{"compound": "Cu6Sn", "space_group": "R-3m", "system": "in the unit cell of Cu6Ge", "method": "hybrid DFT (HSE06)", "theoretical band gap [eV]": 0.0}
{"compound": "copper metasilicate", "space_group": "R-3", "method": "DFT-PBEsol", "theoretical band gap [eV]": 0.0, "observed": "CuSiO3 (dehydrated dioptase, R-3): band gap = 3.52 eV (powder, 300 K, UV-VIS reflectance)"}
{"compound": "YIrH6", "space_group": "R-3m", "method": "DFT (LDA)", "theoretical band gap [eV]": 1.6}
{"compound": "ordered Mg0.25Cd0.75Se0.25Te0.75", "space_group": "P3m1", "method": "SCAN", "theoretical band gap [eV]": 0.9}
{"compound": "molysite (iron(III) chloride)", "space_group": "R-3", "method": "rev-vdW-DF2", "remark": "not the ground state", "theoretical band gap [eV]": 0.2}
{"compound": "CaZrP2O8", "space_group": "C2/m", "method": "r2SCAN0", "theoretical band gap [eV]": 6.8}
{"compound": "In7P4As3", "space_group": "R3m", "method": "DFT-PBEsol", "theoretical band gap [eV]": 0.0}
{"compound": "AgNi2VS4", "space_group": "P-42m", "system": "under biaxial strain of +1% in the (001) plane", "method": "DFT (r2SCAN)", "theoretical band gap [eV]": 0.0}
{"compound": "Y2Mn2Ga2B", "space_group": "C2/m", "system": "under biaxial strain of -1% in the (100) plane", "method": "hybrid DFT (HSE06)", "theoretical band gap [eV]": 0.0}
{"compound": "CaGe4O9", "space_group": "C2", "system": "under biaxial strain of -1% in the (010) plane", "method": "evGW0@r2SCAN", "theoretical band gap [eV]": 6.1}
{"compound": "SrNiSO6", "space_group": "P312", "method": "evGW0@r2SCAN", "theoretical band gap [eV]": 3.2}
{"compound": "KNaZnCdBiSb", "space_group": "P3m1", "method": "hybrid DFT (HSE06)", "theoretical band gap [eV]": 0.0}
{"compound": "C2N2O6S2", "space_group": "C2/c", "method": "HSE06+D3", "theoretical band gap [eV]": 5.4}
{"compound": "Na2MnF6", "space_group": "P-31m", "system": "alternating spin-up and spin-down (0001) planes", "method": "r2SCANh", "theoretical band gap [eV]": 5.0}
{"compound": "GeAs4S7", "space_group": "P-3m1", "method": "rev-vdW-DF2", "theoretical band gap [eV]": 0.6}
{"compound": "CaLiBi", "space_group": "P63/mmc", "method": "rMS-RPBEl", "theoretical band gap [eV]": 0.3}
{"compound": "ordered AgAlS0.5Te1.5", "space_group": "P1", "system": "ordered P1 structure with 50% unlike-atom pairs", "method": "hybrid DFT (HSE06)", "theoretical band gap [eV]": 2.1}
{"compound": "Nb3B4", "space_group": "Immm", "method": "optB88-vdW", "theoretical band gap [eV]": 0.0, "observed": "band gap = 0 eV (metallic, no gap)"}
{"compound": "PbH4", "space_group": "C2/c", "system": "pressurized to 1 GPa", "method": "evGW@r2SCAN", "theoretical band gap [eV]": 7.0}
{"compound": "Cd4SSe2Te", "space_group": "Pmm2", "system": "at 2 GPa", "method": "DFT-PBEsol", "theoretical band gap [eV]": 0.4}
{"compound": "Sr2MgH6", "space_group": "P-3m1", "system": "uniaxially strained by +2% along [11-20]", "method": "mBEEF", "theoretical band gap [eV]": 3.5}
{"compound": "In4Bi3Sb", "space_group": "I4mm", "method": "hybrid DFT (HSE06)", "theoretical band gap [eV]": 0.0}
{"compound": "RhSi4O10", "space_group": "P4/ncc", "method": "HSE06+D3", "theoretical band gap [eV]": 2.7}
{"compound": "Ti3VRu4", "space_group": "P4/mmm", "method": "DFT-PBEsol", "theoretical band gap [eV]": 0.0}
{"compound": "LiNbS2", "space_group": "P-6m2", "method": "hybrid DFT (HSE06)", "theoretical band gap [eV]": 0.9}
{"compound": "Te", "space_group": "Pm-3m", "method": "hybrid DFT (HSE06)", "theoretical band gap [eV]": 0.0, "observed": "Te (P3221): band gap = 0.33 eV"}
{"compound": "TaNbW6", "space_group": "Cmmm", "method": "hybrid DFT (HSE06)", "theoretical band gap [eV]": 0.0}
{"compound": "C30H36Br2N2O4", "space_group": "P-1", "system": "pressurized to 1.5 GPa", "method": "r2SCAN+D4", "theoretical band gap [eV]": 1.5}
{"compound": "Mg2Pd6B", "space_group": "Fm-3m", "system": "-1.5% uniaxial strain along [110]", "method": "DFT-PBEsol", "theoretical band gap [eV]": 0.0}
{"compound": "GaSiO3", "space_group": "P-31m", "method": "GW (G0W0@HSE06)", "theoretical band gap [eV]": 6.9}
{"compound": "FeGe2", "space_group": "P4/mmm", "system": "spins alternating (100) planes", "method": "hybrid DFT (HSE06)", "theoretical band gap [eV]": 0.0, "observed": "FeGe2 (I4/mcm): band gap = 0 eV (metallic, no gap)"}
{"compound": "CsRbSnF6", "space_group": "P312", "method": "DFT (r2SCAN)", "theoretical band gap [eV]": 6.3}